Simulation summary

Within GGA-PBEsol, a (11-20)-oriented slab of ordered Ga<sub>0.5</sub>Al<sub>0.5</sub>N (about 8 Å thick, with Sc for the outermost Ga) is found to have an E<sub>vac</sub> − E<sub>CBM</sub> of 2.08 eV. Within GGA-PBEsol, the (11-20) facet of TiTaRu<sub>4</sub>Al<sub>2</sub> (space group R-3m, #166) (10.7 Å film) is found to have a workfunction of 4.65 eV. Within optB88-vdW, Sn2Si4C5Ge (space group P3m1) is found to have a near-Fermi-level density of states (DOS, window half-width ≈ 0.4 eV) of 0.121 states/eV per atom. SnPb<sub>3</sub>O<sub>4</sub> (space group I4mm, #107) was studied in r2SCAN+rVV10, where its average electron effective mass equals 0.31 mₑ. Ga substituting for Mg (site 2 of 2) in Mg2GeSiO6 (space group R3) (1 in 8) was studied in PET-OMat-S (machine-learned potential), where its energy of substitution equals 3.78 eV. Within revPBE+D3(BJ), rhombohedral lanthanum gallium oxide (space group R-3c, #167) (remark: doubtful: it includes the strain energy of another functional's geometry) is found to have a formation energy from the elements of -2.77 eV per atom. BiSb<sub>3</sub>Se<sub>2</sub>Te<sub>4</sub> (space group Pm, #6) was studied in PBE+D3(BJ), where its mean spacing of neighbouring layers equals 9.825 Å. Substitutional Cd on the Ga site (next to 1 As and 3 P) in InGa<sub>2</sub>PAs<sub>2</sub> (space group P3m1, #156) (1 in 8) was studied in PET-OMat-S (machine-learned potential), where its energy of substitution equals 0.57 eV. Within rev-vdW-DF2, α-SnO (space group P4/nmm) is found to have a volume per atom of 17.9 A^3/atom. In the lab, SnO (P4/nmm) shows a volume of 17.46 Å³/atom (diffraction). Within MACE-MPA-0 (machine-learned potential), MoAg (space group P2<sub>1</sub>/m, #11) is found to have a formation energy from the elements of 0.41 eV per atom. InGa2Al3As6 (space group P1) was studied in GGA-PBEsol, where its average electron effective mass equals 0.06 mₑ. Within GGA-PBEsol, a neutral Ca vacancy in Ca2Pd3Ge (space group R-3m) (24-atom cell) is found to have a near-Fermi-level density of states (DOS, window half-width ≈ 0.4 eV) of 0.340 states/eV per atom. CuSnO<sub>2</sub> (space group P4mm, #99) was studied in PBE+D3(BJ), where its volume per atom equals 15.1 A^3/atom. ordered SnSe<sub>0.5</sub>S<sub>1.5</sub> (space group R-3m, #166) was studied in PET-MAD-S 1.6 (machine-learned potential), where its bulk modulus B<sub>0</sub> equals 45 GPa. Within GGA-PBEsol, the (11-20) facet of AlB2-type yttrium diboride (6.5 Å film) is found to have a surface energy σ of 2.34 J/m^2. copper dialuminide (space group P-3m1, #164) was studied in GGA-PBEsol, where its near-Fermi-level density of states (DOS, window half-width ≈ 0.4 eV) equals 0.253 states/eV per atom. The (111) facet of metallic silver (space group Fm-3m, #225) (7.0 Å film) was studied in WC (remark: doubtful: it includes the strain energy of another functional's geometry), where its surface energy σ equals 0.96 J/m^2. When Ag (Fm-3m) is measured, the mean surface energy is 1.13 J/m² (solid-vapor interface). A two-dimensional (2D) nanosheet of rhombohedral dibismuth triselenide (space group R-3m, #166) (3 layers) was studied in GGA-PBE, where its ionization potential (IP) equals 5.50 eV. A two-dimensional (2D) nanosheet of graphite (carbon) (space group P6<sub>3</sub>/mmc, #194) (1 layer) was studied in LAK (remark: doubtful), where its workfunction equals 4.21 eV. Experimentally, C (P63/mmc) has a work function of 4.8 eV (film, 7 layers, Kelvin probe force microscopy in ultra-high vacuum). Within PET-OMAD-S (machine-learned potential), the (110) facet of HfTi<sub>2</sub>N<sub>3</sub> (space group I4/mmm, #139) (8.7 Å film) is found to have a surface energy σ of 1.34 J/m^2. Within revPBE, substitutional C on the B site (site 3 of 3) in V<sub>2</sub>B<sub>3</sub> (space group Cmcm, #63) (16.7% C) is found to have a near-Fermi-level density of states (DOS, window half-width ≈ 0.4 eV) of 0.474 states/eV per atom. A neutral Sn vacancy (next to 1 Ge and 3 Si) in Sn2GeSi (space group P3m1) (under -0.75% of biaxial strain in the (0001) plane, 36-atom cell) was studied in GGA-PBE, where its calculated energy gap between occupied and unoccupied states equals 0.000 eV. Within GGA-PBE, scotlandite (lead sulphite) (remark: doubtful: it includes the strain energy of another functional's geometry) is found to have a formation energy from the elements of -1.28 eV per atom. In the lab, PbSO3 (phase not stated) shows a formation enthalpy of -669.9 kJ/mol (298 K). Within PBEsol+D3(BJ), rock-salt NaCl (space group Fm-3m) is found to have a Hill-averaged shear modulus G<sub>H</sub> of 17.89 GPa, a Hill Young's modulus E<sub>H</sub> of 44.86 GPa, a stiffness matrix element C11 of 71.14 GPa, a stiffness matrix element C12 of 9.97 GPa, a stiffness matrix element C44 of 12.30 GPa and an isotropic Poisson ratio (VRH) of 0.254. Experiment gives it a shear modulus of 14.4 GPa (halite), a Young's modulus of 40 GPa (rock salt), a C11 of 48.6 GPa (single crystal, 298 K), a C12 of 12.4 GPa (rock-salt, single crystal, 298 K), a C44 of 12.65 GPa (NaCl structure, single crystal, 298 K, adiabatic, ultrasonic) and a Poisson's ratio of 0.254 (rock salt, 300 K, Hill average of measured single-crystal constants, ultrasonic pulse).